Simulation summary

crystal & symmetry & functional & result & observed \\
\hline
Sn2S3Se & C2/m, no. 12 & HSE12s & calculated bandgap 1.4 eV & - \\
CuTaN2 & R-3m & rSCAN & volume 11 Å³/atom & volume = 12.38 Å³/atom (293 K, diffraction) \\
β-CoGa & - & N12-SX & volume 11 Å³/atom & volume = 11.98 Å³/atom (diffraction) \\
Sc5Nb2O12 & C2/m, no. 12 & DFT-PBEsol & average DOS within approximately ±0.4 eV of the Fermi level 0.061 states/eV per atom; Voigt–Reuss–Hill shear modulus 40.70 GPa; aggregate Young's modulus Y (VRH) 113.0 GPa; Poisson's ratio νH in the Hill approximation 0.388; polycrystalline longitudinal sound velocity 6.931 km/s; aggregate shear-wave velocity VS 2.968 km/s & - \\